| Crystal | Symmetry | Method | Result | measured |
|---|---|---|---|---|
| MgHg2CdSe4 | I-42m | r2SCAN+rVV10 | B/G 3.78; longitudinal sound velocity 3.35 km s⁻¹; transverse sound velocity 1.48 km s⁻¹; Debye velocity 1.67 km s⁻¹; θ<sub>Debye</sub> 164 K; κ<sub>L</sub>,min 0.38 W m⁻¹ K⁻¹ | - |
| triphylite (lithium ferrophosphate) | - | r2SCAN+U | enthalpy of formation -2.36 eV/atom | formation enthalpy = -1616 kJ/mol, or -2.393 eV/atom (high-temperature drop calorimetry) |